Formula  Space group  System  Theory  Result  experiment
rhombohedral Sc2SeS  R-3m, no. 166  -  AM05  energy of formation -1.78 eV/atom  -
trigonal Mg2CaSb2  P-3m1, no. 164  +0.5% uniaxial strain along [11-20]  DFT (PBEsol)  lowest optical phonon at the zone centre (negative if imaginary) 77.39 cm⁻¹; mean lattice thermal conductivity at 300 K 5.141 W/(m K); lattice thermal conductivity across the c axis at 300 K 5.152 W/(m K); lattice thermal conductivity along the c axis at 300 K 5.119 W/(m K); mean lattice thermal conductivity at 300 K with a single isotope of each element 5.199 W/(m K)  unstrained Mg2CaSb2 (P-3m1): thermal conductivity = 4.55 W/(m K) (polycrystal, 295 K, laser flash)